Calculated properties

formula & space group & theory & computed bandgap energy [eV] & experiment \\
\hline
Ba2In3Ni2 & No. 12 & DFT-r2SCAN & 0.00 & - \\
Sc2NiPt & Amm2 & DFT-r2SCAN & 0.00 & - \\
ordered Cs1.5Rb0.5ThTe3 & No. 12 & r2SCAN+rVV10 & 1.47 & - \\
ordered Rb0.5K1.5NaBi & No. 156 & DFT-HSE06 & 0.41 & - \\
orthorhombic GeMgN2 & No. 33 & GW (G0W0 from r2SCAN) & 4.63 & GeMgN2 (Pna21): band gap = 4.28 eV (film, optical transmittance) \\
TlTaCl6 & C2/c & r2SCAN+rVV10 & 2.96 & - \\
LaN3Ni & No. 65 & DFT-HSE06 & 0.00 & - \\
BiF6LiMg & No. 163 & DFT-HSE06 & 6.65 & - \\
F6InNaW & No. 163 & DFT-HSE06 & 1.86 & - \\
AgBr6Rb & No. 2 & DFT-HSE06 & 2.08 & - \\
F12InNa6 & No. 148 & DFT-r2SCAN & 1.37 & - \\
Ag4CuZn5 & No. 123 & DFT-r2SCAN & 0.00 & - \\